First-principles data

According to rMS-RPBEl, W4Mn8TiTa3 (space group Pm-3m) (remark: doubtful: it includes the strain energy of another functional's geometry) has an enthalpy of formation of -0.1 eV atom⁻¹.

At the PBEsol+SOC level, Fe2V (space group Fd-3m) (remark: doubtful) shows a magnetic moment per atom of 0.3 Bohr magnetons per atom.

At the HSE level, RuW2Ta2 (space group I4/mmm) shows a calculated Eg of 0.0 eV.

According to r²SCAN0, CuCNS (space group P63mc) has a calculated min. direct gap of 4.548 eV. As measured, CuCNS (rhombohedral beta-CuCNS, R3m) has a smallest direct gap of 3.84 eV (film, UV-vis absorption).

According to r²SCAN, CrNi3As2 (space group Ibam) has an enthalpy of formation of -0.1 eV atom⁻¹.

At the WC level, CoIr2W (space group I4/mmm) (udud magnetic order) shows a magnetic moment per atom of 0.0 Bohr magnetons per atom.

According to GGA-PBEsol, Al3Ru4Nb (space group P4/mmm) (remark: without LO-TO splitting) has a maximum zone-center phonon frequency (no LO-TO splitting) of 362 cm^-1.

According to EV93, BeMnSe2 (space group P-4m2) (two-up, one-down spin sequence) has a highest spin moment of any atom of 4.221 μB.

According to r²SCAN, AlNiTlF6 (space group P312) (biaxially strained by +1.2% in the (0001) plane) has an average volume per atom of 15 Å³/atom.

According to r²SCAN-L, Ta5B6 (space group Cmmm) has a density of states N(E) averaged over approximately EF ± 0.4 eV of 0.255 states/eV per atom.

At the GGA-PBEsol level, full-Heusler Fe2TiGe (remark: doubtful: the gap is so narrow that the bands may be crossed or inverted) shows a calculated Eg of 0.1 eV.

According to rev-vdW-DF2, Nb2PtS6 (space group C2/m) has an enthalpy of formation of -0.9 eV atom⁻¹.

At the HSE level, Pd3TeSSe4 (space group P3m1) shows a density of states N(E) averaged over approximately EF ± 0.2 eV of 0.309 states/eV per atom.

According to r²SCAN, LiIrGe2O6 (space group R3) has a GH of 87.59 GPa, an aggregate Young's modulus Y (VRH) of 226.8 GPa, an elastic stiffness c11 of 339.6 GPa, an elastic stiffness c12 of 130.4 GPa and an elastic stiffness c13 of 113.9 GPa.

According to PET-OMat-S+D3(BJ) (machine-learned potential), SnZrS2Se2 (space group P-3m1) has an elastic stiffness c44 of 11.27 GPa and a Poisson's ratio (Hill) of 0.251.

At the LDA (VWN) level, ordered Zr0.5Ti0.5Se2 (space group P2/m) shows a calculated Eg of 0.0 eV.